* LaPdGe (Pnma): r²SCAN calculated band gap 0.00 eV
* Sr3Bi2O (Cmcm): HSE calculated band gap 0.00 eV
* spinel zinc aluminum selenide: DD-RSH-CAM with spin-orbit coupling calculated band gap 2.63 eV; vs lab value: ZnAl2Se4 (I-4): band gap = 3.52 eV (13 K, optical energy gap)
* cubic CsGe (P$\bar{4}$3n): HSE calculated band gap 1.95 eV
* AuCrS2 (P63/mmc): HSE calculated band gap 1.92 eV
* antiperovskite Co3SnC (Pm-3m): GGA-PBEsol calculated band gap 0.00 eV
* orthorhombic Si$_{4}$C$_{3}$NF (Pnma): HSE calculated band gap 2.57 eV
* triclinic BiTa$_{2}$S$_{7}$ (P$\bar{1}$): r2SCAN+rVV10 calculated band gap 0.17 eV